Computed values

Q: What does r2SCAN+U give for KCoF₄ (space group Cmcm, orthorhombic)?
A: The site magnetic moment (max.) is 3.05 μB, the saturation magnetization is 0.00 T and the ferromagnetic stabilization energy relative to the lowest competing magnetic order is -126 meV per magnetic atom.

Task: estimate the r2SCAN+U result for LiCo₃CrO₅ (space group C2, monoclinic).
Answer: atomic volume 9.3 Å³ per atom

Q: What does PBE give for AlBC (space group P21/m)?
A: The net spin moment is 0.00 μ_B/atom.

Q: What does PBE give for RbMgSb (space group P4/nmm, tetragonal)?
A: The atomic volume is 34.9 Å³ per atom.

Q: What does r2SCAN give for CaPd₂AuSb (space group P4/nmm, tetragonal)?
A: The G-modulus is 32 GPa and the Young's modulus is 86 GPa.

Q: What does PBE give for CaBeGe (space group P4/nmm, tetragonal)?
A: The net spin moment is 0.00 μ_B/atom.

Q: What does r2SCAN+rVV10 give for Ba₂VSeS₄ (space group C2/m, monoclinic)?
A: The formation energy from the elements is -1.69 eV atom⁻¹.

Task: estimate the r2SCAN result for CaZn₂ (space group I4₁/amd, tetragonal).
Answer: atomic volume 22.1 Å³ per atom

Q: What does r2SCAN+U give for CrTi₂O₆ (space group P4₂/mnm, tetragonal)?
A: The net spin moment is 0.22 μ_B/atom.

Task: estimate the HSE06 result for RuZnGe (space group Fdd2).
Answer: computed energy gap 0.54 eV

Q: What does PBE give for MnCl₂ (space group P3̄m1, trigonal)?
A: The net spin moment is 0.83 μ_B/atom.

Q: What does r2SCAN give for KGaO₂ (space group I4̄2d, tetragonal)?
A: The formation energy from the elements is -2.04 eV atom⁻¹.

Q: What does r2SCAN+rVV10 give for TlAlF₄ (space group I4/mcm, tetragonal)?
A: The net spin moment is 0.00 μ_B/atom.

Q: What does an optimally tuned hybrid with spin-orbit coupling give for rhombohedral YOF (space group R-3m)?
A: The computed energy gap is 7.85 eV.
Experimentally, YOF (R-3m) has a band gap of 7.2 eV (powder).

Task: estimate the HSE06 result for SrLu₂O₄ (space group P2/m, monoclinic).
Answer: net spin moment 0.00 μ_B/atom

Task: estimate the r2SCAN result for MgSiO₃ (space group Cmme, orthorhombic).
Answer: net spin moment 0.00 μ_B/atom

Q: What does r2SCAN give for ThTe (space group P6₃/mmc, hexagonal)?
A: The incompressibility is 78 GPa.
When ThTe (phase not stated) is measured, the bulk modulus is 102 GPa.

Q: What does r2SCAN give for LaCoGe3 (space group I4mm)?
A: The atomic volume is 18.6 Å³ per atom.
Experiment gives LaCoGe3 (I4mm) a volume of 18.67 Å³/atom (diffraction).

Task: estimate the PBE result for Hf₃Ge₂B₄ (space group P6̄m2, hexagonal) (no spin).
Answer: atomic volume 13.1 Å³ per atom

Task: estimate the r2SCAN+rVV10 result for CoFeO₂(OH)₂ (space group Pm, monoclinic).
Answer: site magnetic moment (max.) 3.80 μB, saturation magnetization 0.00 T and ferromagnetic stabilization energy relative to the lowest competing magnetic order -50 meV per magnetic atom

Q: What does r2SCAN give for Na4Pb3O8 (space group R-3m)?
A: The volumetric mass density is 6.80 g/cc and the cohesion energy is 3.66 eV atom⁻¹.

Q: What does r2SCAN give for MgBe₄O₅ (space group Cmc2₁, orthorhombic)?
A: The atomic volume is 7.7 Å³ per atom.

Task: estimate the r2SCAN+U result for Na₄FeO₂F₃ (space group C2/m, monoclinic) (remark: the magnetic order is undecided).
Answer: net spin moment 0.50 μ_B/atom

Q: What does r2SCAN+rVV10 give for half-Heusler TiPtSn (space group F4̄3m, cubic)?
A: The atomic volume is 19.6 Å³ per atom.
Measurements on it find a volume of 19.48 Å³/atom (diffraction).

Q: What does HSE06 give for Ca6Ti6GeF40 (space group C2/m)?
A: The computed smallest direct band-gap energy Eg,dir is 6.64 eV and the volumetric mass density is 2.32 g/cc.

Q: What does r2SCAN give for Ti₂Rh₄AlGe (space group P4/nmm, tetragonal)?
A: The formation energy from the elements is -0.94 eV atom⁻¹.

Q: What does r2SCAN+U give for rutile NiF₂?
A: The avg. altermagnetic splitting ΔE_avg is 0.050 eV and the E(lowest non-altermagnetic order) − E(lowest altermagnetic order) is 4.1 meV per magnetic atom.

Q: What does r2SCAN+D3 give for CaGa₂Se₄ (space group I4̄, tetragonal)?
A: The formation energy from the elements is -1.13 eV atom⁻¹.

Q: What does r2SCAN+rVV10 give for Rb₃Bi₂Br₉ (space group P321, trigonal)?
A: The formation energy from the elements is -1.35 eV atom⁻¹.

Q: What does HSE06 give for PbHg₃Br₅ (space group I4/mmm, tetragonal)?
A: The computed smallest direct band-gap energy Eg,dir is 3.25 eV.

Task: estimate the r2SCAN result for CsMg₂Si₂ (space group I4/mmm, tetragonal).
Answer: formation energy from the elements 0.01 eV atom⁻¹

Q: What does r2SCAN+rVV10 give for LiLa₂SbN₄ (space group I4̄, tetragonal)?
A: The atomic volume is 15.4 Å³ per atom.